Calculated properties

Calculations on MnO2 (Fd-3m) with PBEsol (remark: not the ground state) yield a maximum local spin moment of 2.600 μ_B. When MnO2 (rutile, P42/mnm) is measured, the ordered moment is 2.34 μB (for Mn, neutron scattering).
Calculations on ordered Hf0.75Ti0.25MoN (I4mm) with HSE06 yield a formation energy from the elements of -1.17 eV atom⁻¹.
With r2SCAN, we obtain for a (0001)-oriented surface of Nb3 W4 (R-3m) (slab thickness = 12.9 Å) an electronic density of states near the Fermi level (within about 0.2 eV) of 0.701 states/eV per atom.
With LDA, we obtain for the (100) surface of CaPb4S5 (Immm) (8.3 Å film) (remark: doubtful: it includes the strain energy of another functional's geometry) a surface energy σ of 0.56 J m⁻².